rhombohedral RuPt₂Al₄ (space group R3̄m), uniaxially strained by +2% along [0001]
functional: HSE12s+SOC
average DOS within approximately ±0.2 eV of the Fermi level: 0.212 states/eV per atom
strain energy Es: 4.529 meV atom⁻¹
uniaxial stress (tension positive): 4.836 GPa

HfRh2Zn (space group I4/mmm), on the lattice of TaRh2Zn
functional: r²SCAN
mean nearest-neighbour distance: 2.680 angstrom
mean Hf-site bond distance (CN = 12): 2.753 angstrom

triclinic As₂SnSe₅ (space group P1)
functional: r2SCAN+D3(BJ)
hole conductivity effective mass (directional harmonic mean): 0.921 m₀
Voigt–Reuss–Hill shear modulus: 7.22 GPa
isotropic Young's modulus in the Voigt–Reuss–Hill (VRH) scheme: 18.15 GPa
isotropic Poisson ratio (VRH): 0.257

zinc blende cadmium sulphide, +2.4% strain along [111], no Poisson relaxation
functional: GGA-PBEsol
frequency of the lowest Γ-point optical mode (negative values denote imaginary frequencies): 221.6 cm^-1

monoclinic CuBi₂VO₆ (space group C2/m), lattice parameters set to CuBi₂MnO₆ values
functional: HSE06
remark: doubtful: a control may not isolate what it is meant to, or may not be quite as described
calculated Eg: 2.23 eV

trigonal RbMgSbBr₆ (space group P312)
functional: AM05
E_form: -1.23 eV atom⁻¹

trigonal Sc₃Zn₂Ga (space group P3̄m1), +1.6% biaxial strain parallel to (0001)
functional: PET-OMat-S (machine-learned potential)
remark: without LO-TO splitting
highest Γ-point phonon frequency: 230 cm^-1

CrB-type NbB (space group Cmcm), +1.5% shear strain between [001] and [010]
functional: HSE06
frequency of the lowest Γ-point optical mode (negative values denote imaginary frequencies): 218.2 cm^-1

h-boron nitride (space group P6₃/mmc), uniaxially strained by +3.6% along [11̄00]
functional: B3PW91
calculated Eg: 5.62 eV
experiment: unstrained BN (hexagonal, P63/mmc): band gap = 6.4 eV (approximate)

tetragonal Ag₂CdGeTe₄ (space group I4̄2m)
functional: GGA-PBEsol
volume: 31.2 Å^3/atom

orthorhombic Rb₄HCl₃ (space group Cmmm), 2 GPa
functional: GGA-PBEsol
frequency of the lowest Γ-point optical mode (negative values denote imaginary frequencies): 35.29 cm^-1
average electronic part of the relative permittivity: 2.609
n_avg (long-wavelength limit, mean over directions): 1.615

cubic magnesium silicide
functional: GGA-PBEsol
isotropic average of the lattice thermal conductivity tensor at room temperature: 11.08 W/(m K)
direction-averaged lattice contribution to the thermal conductivity at room temperature with every element isotopically pure: 11.80 W/(m K)
experiment: thermal conductivity = 7.9 W/(m K) (300 K)

LiIn2SbS2 (space group I-4m2)
functional: GGA-PBEsol
frequency of the lowest Γ-point optical mode (negative values denote imaginary frequencies): 40.34 cm^-1
isotropic average of the lattice thermal conductivity tensor at room temperature: 7.598 W/(m K)
lattice thermal conductivity perpendicular to the c axis at room temperature: 9.361 W/(m K)
c-axis lattice thermal conductivity at room temperature: 4.072 W/(m K)
direction-averaged lattice contribution to the thermal conductivity at room temperature with every element isotopically pure: 7.628 W/(m K)

LiY2AuO2Te2 (space group P-4m2), +0.8% uniaxial strain along [100]
functional: HSE06
calculated Eg: 1.37 eV

cubic ordered Ge₀.₁₂₅Si₀.₈₇₅ (space group P4̄3m), +2.4% strain along [111], no Poisson relaxation
functional: WC
calculated Eg: 0.25 eV

cubic zirconium disulfide (ZrS₂) (space group Fd3̄m)
functional: PET-OMAD-S (machine-learned potential)
volume: 22.6 Å^3/atom

rhombohedral MoGeO₂ (space group R3̄m), -3% strain along [112̄0], no Poisson relaxation
functional: HSE06
remark: doubtful
average DOS within approximately ±0.2 eV of the Fermi level: 0.272 states/eV per atom
strain energy Es: 11.61 meV atom⁻¹

NbRhSn half-Heusler
functional: evGW0@r2SCAN
calculated Eg^dir: 1.601 eV

vacancy-ordered double perovskite rubidium hexabromostannate (space group Fm3̄m)
functional: GGA-PBEsol
volume: 33.3 Å^3/atom

β-cristobalite silica (space group I4̄2d), uniaxially strained by -1% along [110]
functional: GGA-PBEsol
remark: without LO-TO splitting
highest Γ-point phonon frequency: 1106 cm^-1
experiment: unstrained SiO2 (P42/mnm): highest zone-centre phonon = 966.2 cm⁻¹ (Raman)

monoclinic MoRu (space group P2₁/m)
functional: LDA
remark: doubtful
Fermi-surface average of vF: 4.260 10⁵ m/s

trigonal HfV₂S₄Se₂ (space group P3̄m1)
functional: PBEsol+DMFT
largest paramagnetic-state d-shell local moment at long times: 0.798 μ_B
instantaneous d-shell moment (maximum over sites): 1.931 μ_B
quasiparticle mass enhancement: 1.754

tetragonal Cd₃SnSe₄ (space group I4̄2m)
functional: LDA
E_form: -0.38 eV atom⁻¹

orthorhombic potassium calcium iodide (KCaI₃) (space group Cmcm)
functional: GGA-PBEsol
calculated Eg: 3.45 eV